Simulation summary

Calculations on MgHg2Zn5Se8 (P3m1) (on the lattice of MgHg2Zn5S8) with HSE yield a calculated minimum direct energy gap of 1.436 eV.

Calculations on HfZrP2S2 (Imm2) with HSE yield an atomic volume of 18 Å³/atom.

Calculations on InSe (Pnnm) with r2SCAN50 yield an atomic volume of 27 Å³/atom.

Calculations on SnLaAl (P63/mmc) with GGA-PBEsol yield a ΔH_f of -0.6 eV atom⁻¹.

With GGA-PBEsol, we obtain for LiCdP (R-3m) (remark: doubtful) a static ε_r of 18.

With GGA-PBEsol, we obtain for SnCaSr2Te4 (P2/m) a shear sound speed (polycrystalline) of 2.089 km/s and a Debye temperature from elastic constants of 213.8 K.

With r²SCAN, we obtain for Zn4YCa (F-43m) a ΔH_f of -0.3 eV atom⁻¹.

Calculations on ordered Cd0.5Zn0.5Se0.25Te0.75 (Pmm2) with Stillinger-Weber (force field) yield a bulk modulus K of 52 GPa.

Measurements on Al2O3 (R-3c) at ambient pressure find a volume of 8.48 Å³/atom (diffraction). Calculations on Al2O3 (P63/mmc) (12 GPa) with r²SCAN yield an atomic volume of 9 Å³/atom.

Calculations on GaZr3 (Pmmn) with SCAN+rVV10 yield an electronic DOS in a window of about ±0.2 eV centered on the Fermi energy of 0.880 states/eV per atom.

With r2SCANh, we obtain for SnMnIn2S4 (I-42m) a largest single-site spin moment (m_max) of 4.454 Bohr magnetons.

As measured, WIr (Pmma) has a volume of 14.78 Å³/atom (diffraction). With r2SCAN+SOC, we obtain for WIr (Cmmm) an atomic volume of 15 Å³/atom.

Calculations on SrMg3Ge2 (Pn-3m) with PET-OMAD-S (machine-learned potential) yield a ΔH_f of -0.2 eV atom⁻¹.

With HSE, we obtain for NiCoP (P-62m) (lattice parameters set to RhNiP values) an electronic DOS in a window of about ±0.2 eV centered on the Fermi energy of 0.210 states/eV per atom, a DOS spin polarization near E_F of 68.22 % and a largest single-site spin moment (m_max) of 1.778 Bohr magnetons.

Calculations on CrV4 (R-3m) ([11-20]–[0001] shear strain: +2.25%) with HSE yield an electronic DOS in a window of about ±0.2 eV centered on the Fermi energy of 0.919 states/eV per atom, a ΔE vs. the undeformed cell of 1.088 meV per atom and a shearing stress (τ) of 1.342 GPa.

Calculations on ZnCuPt2 (Pmmm) with r²SCAN yield a ΔH_f of -0.4 eV atom⁻¹.

With r²SCAN, we obtain for FeIr3Rh (Cm) (remark: not the ground state) an electronic DOS in a window of about ±0.4 eV centered on the Fermi energy of 0.838 states/eV per atom, a DOS spin polarization near E_F of 0.67 %, a highest zone-center phonon frequency of the computed cell of 217.6 cm-1, a largest single-site spin moment (m_max) of 3.277 Bohr magnetons and an enthalpy of mixing ΔH_mix from the I4/m end members FeIr4 and FeRh4 of -9.702 meV per atom.

Calculations on HgTl2SiSe4 (I-42m) ([110]–[001] shear strain: +3.6%) with HSE yield a softest optical mode frequency at q = 0 (negative if unstable) of 14.91 cm-1.

With vdW-DF3-opt2, we obtain for RhMnTiGe (F-43m) a softest optical mode frequency at q = 0 (negative if unstable) of 211.1 cm-1.

With r²SCAN, we obtain for Ga2BAlN3Sb (Pm) an atomic volume of 13 Å³/atom.

With GGA-PBEsol, we obtain for AlGaInBAsN3 (P1) a crystallographic density D_x of 5.607 g/cc, an average nearest-neighbor distance ⟨d_NN⟩ of 1.821 angstrom, a lattice parameter along the a axis of 4.685 angstrom, a cell parameter along the b axis of 4.720 angstrom, a lattice constant c of 5.530 angstrom and an average distance from As to the nearest atom of 2.101 angstrom.

Calculations on Al3Mo2 (P4/m) with DFT-LDA yield an electronic DOS in a window of about ±0.2 eV centered on the Fermi energy of 0.588 states/eV per atom.

With HSE, we obtain for OsRbF6 (R-3m) (remark: without LO-TO splitting) a highest Γ-point phonon frequency of 695 cm-1.

With optB88-vdW, we obtain for AgPd2S3 (P-3m1) a ΔH_f of -0.4 eV atom⁻¹.

Calculations on Pt5Rh (Cmmm) (-1.5% biaxial strain parallel to (010)) with r²SCAN yield a softest optical mode frequency at q = 0 (negative if unstable) of 97.19 cm-1.

With r²SCAN, we obtain for ordered PbGeSe0.5Te1.5 (R-3m) an orientationally averaged effective hole mass (harmonic average) of 0.076 m₀.

Experiment gives GaNbO4 (C2) a volume of 12.59 Å³/atom (diffraction). With optPBE-vdW, we obtain for GaNbO4 (Pnc2) an atomic volume of 11 Å³/atom.

Calculations on Zn2CdS2Se (R3m) with r²SCAN yield a ΔH_f of -0.8 eV atom⁻¹.

With vdW-DF-cx, we obtain for BaMg6Al2 (P4/mmm) an atomic volume of 25 Å³/atom.

With HSE, we obtain for full-Heusler AlFeCo2 (-3% biaxial strain parallel to (001)) an atomic volume of 11 Å³/atom.

Calculations on SnNi (P63/mmc) (lattice parameters set to IrSn values) with WC (remark: doubtful) yield a Fermi-surface average of v_F of 5.422 10⁵ m/s.

Calculations on MoSnS4 (Cm) (+3% biaxial strain parallel to (100)) with TM yield an electronic DOS in a window of about ±0.2 eV centered on the Fermi energy of 0.337 states/eV per atom.